Computed values

compound & symmetry & case & lab value & functional & remark & result \\
\hline
PtRhNiAl3 & P4mm & -1.2% uniaxial strain along [110] & - & HISS+SOC & - & V/N 13 Å^3/atom \\
Ca$_3$Cu$_3$Ga$_6$Sn$_2$Si & C2, monoclinic & pressurized to 9 GPa & - & r²SCAN & - & a-axis lattice constant 5.715 Å; unit-cell edge length b 10.65 Å; c lattice constant 9.129 Å; D$_{calc}$ 6.246 g/cc; mean nearest-neighbour (NN) spacing 2.556 Å; shortest center-to-vertex distance in the Ga coordination polyhedron 2.365 Å \\
HfTi2Fe3Rh3Ga3 & Imm2 & - & - & BEEF-vdW & - & near-Fermi-level density of states (DOS, window half-width ≈ 0.4 eV) 0.301 states/eV per atom \\
pyrite-type GeN$_2$ & - & - & - & G0W0+BSE & - & lowest direct exciton binding energy 0.319 eV; power reflection coefficient at 589 nm 19.47 %; refractive index n (λ = 589 nm) 2.580 \\
Ba2ZrGeO6 & I4/mmm & - & - & HSE06+BSE & - & lowest direct exciton binding energy 0.652 eV; RI at 589 nm (incl. excitons) 2.115 \\
Pb$_2$HfZrF$_{12}$ (lead hafnium zirconium fluoride) & C222, orthorhombic & - & - & WC & doubtful: it includes the strain energy of another functional's geometry & E$_f$ -3.3 eV per atom \\
Se$_2$Cl & C2/m, monoclinic & - & - & LDA & - & V/N 24 Å^3/atom \\
MgAu2Ga & Fm-3m & - & MgAu2Ga (P63/mmc): volume 17.91 Å³/atom (297 K, diffraction) & r²SCAN & - & V/N 17 Å^3/atom \\
Co$_6$PtNi intermetallic & C2/m, monoclinic & uniaxially strained by +2.4% along [100], zero transverse strain & - & HSE & - & magnetic moment 1.6 μ_B/atom \\
Mn$_2$P (manganese phosphide) & I4/mcm, tetragonal & - & - & WC & doubtful: it includes the strain energy of another functional's geometry & E$_f$ -0.4 eV per atom \\
ordered CdS$_{0.5}$Se$_{0.5}$ & P3m1, trigonal & - & - & Stillinger-Weber (force field) & - & bulk elastic modulus 57 GPa \\
Ni6SiGe & R-3m & +1.5% uniaxial strain along [0001] & - & TASK & - & computed E$_{gap}$ 0.0 eV \\
C10H10Br2N2 & P-1 & at 4 GPa & - & rVV10 & - & m$_h$* (harmonic average over directions) 2.108 m₀ \\
VMoP$_2$ (vanadium molybdenum phosphide) & P$\bar{3}$m1, trigonal & - & - & r²SCAN & - & D$_{calc}$ 6.255 g/cc; mean nearest-neighbour (NN) spacing 2.406 Å; a-axis lattice constant 3.186 Å; c lattice constant 25.23 Å \\
Ti4CuAl5 & P4/mmm & - & - & EAM (force field) & without LO-TO splitting & ω$_{max}$(Γ) 286 cm⁻¹ \\
Pb$_2$ZnGe$_2$O$_7$ & P$\bar{4}$2$_1$m, tetragonal & pressurized to 6 GPa & - & HSE & - & strong-absorption onset (α = 10 μm⁻¹) 4.873 eV; power reflection coefficient at 589 nm 11.58 %; refractive index n (λ = 589 nm) 2.031; k (589 nm) 0.000; refractive index n (λ = 193 nm) 2.341; k (193 nm) 0.703 \\
Sn4Hg2S3Te3 & Pm & at 3 GPa & - & r2SCAN+rVV10 & - & average electron effective mass 0.17 m₀ \\
Ti$_2$CrCoPt$_2$Al$_2$ & Pmmm, orthorhombic & -0.75% [100] uniaxial strain & - & GGA-PBEsol & - & magnetic moment 0.1 μ_B/atom \\
MnPtAg2 & P4/mmm & at 2.5 GPa & - & GGA-PBEsol & - & near-Fermi-level density of states (DOS, window half-width ≈ 0.2 eV) 0.374 states/eV per atom; ⟨v$_F$⟩ 5.083 10⁵ m/s; spin polarization near the Fermi level -39.53 %; max. atomic spin moment m$_s$ 4.158 μB \\
In$_2$CS & I$\bar{4}$2d, tetragonal & - & - & r²SCAN & - & D$_{calc}$ 5.473 g/cc; mean nearest-neighbour (NN) spacing 2.289 Å; a-axis lattice constant 5.563 Å; c lattice constant 10.73 Å; average nearest-neighbor distance at the 2-coordinate In site 2.177 Å \\
Rh$_2$ZnPtBi$_8$ intermetallic & I4/mmm, tetragonal & - & - & PET-OMat-S (machine-learned potential) & without LO-TO splitting & ω$_{max}$(Γ) 122 cm⁻¹ \\
zincblende TaN & - & - & TaN (phase not stated): formation enthalpy -252 kJ/mol, or -1.31 eV/atom (298 K) & PET-MAD-S 1.6 (machine-learned potential) & - & E$_f$ -0.8 eV per atom \\
γ-GeTe & Pnma & at 4 GPa & GeTe (R3m) at ambient pressure: refractive index 6 (polycrystal, 298 K, zero-frequency limit, electronic part only) & rev-vdW-DF2 & - & strong-absorption onset (α = 10 μm⁻¹) 0.421 eV; power reflection coefficient at 589 nm 81.35 %; refractive index n (λ = 193 nm) 1.728; k (193 nm) 2.209 \\
Ga2GeS5 & Cmcm & - & - & r²SCAN & doubtful & m$_h$* (harmonic average over directions) 1.315 m₀ \\
ordered Sc$_{0.5}$Ga$_{0.5}$N & R$\bar{3}$m, rhombohedral & - & - & GGA-PBEsol & without LO-TO splitting & ω$_{max}$(Γ) 638 cm⁻¹ \\
Ca$_2$NiAu$_3$Ga$_4$ intermetallic & P$\bar{4}$m2, tetragonal & +1.2% (100) biaxial strain & - & HSE & doubtful & E$_{strained}$ − E$_{unstrained}$ 1.436 meV atom⁻¹ \\
epsilon-TeI$_4$ & - & +1.2% (001) biaxial strain & - & r2SCAN+D3(BJ) & - & m$_h$* (harmonic average over directions) 1.283 m₀; E$_{strained}$ − E$_{unstrained}$ 0.656 meV atom⁻¹; mean in-plane stress (negative in compression) 0.213 GPa \\
monoclinic ordered Ga$_{0.25}$In$_{0.25}$Al$_{0.5}$N & C2/m, No. 12 & -1.5% uniaxial strain along [001] & - & HSE & - & computed E$_g$ (direct) 3.499 eV; E$_{strained}$ − E$_{unstrained}$ 2.676 meV atom⁻¹; axial stress under uniaxial loading (tensile positive) -6.000 GPa \\
Ru$_4$O$_5$ (ruthenium oxide) & Cmcm, orthorhombic & - & - & r2SCAN+rVV10 & - & near-Fermi-level density of states (DOS, window half-width ≈ 0.4 eV) 0.758 states/eV per atom \\
Pd7Ag & Fm-3m & - & - & EAM (force field) & - & bulk elastic modulus 184 GPa \\
BiTeSe$_3$ & P2$_1$/m, monoclinic & - & - & GGA-PBEsol & - & near-Fermi-level density of states (DOS, window half-width ≈ 0.2 eV) 0.356 states/eV per atom \\
Mo$_2$WIr$_3$AlGe$_2$ & Pm, monoclinic & - & - & r²SCAN & - & near-Fermi-level density of states (DOS, window half-width ≈ 0.2 eV) 0.886 states/eV per atom \\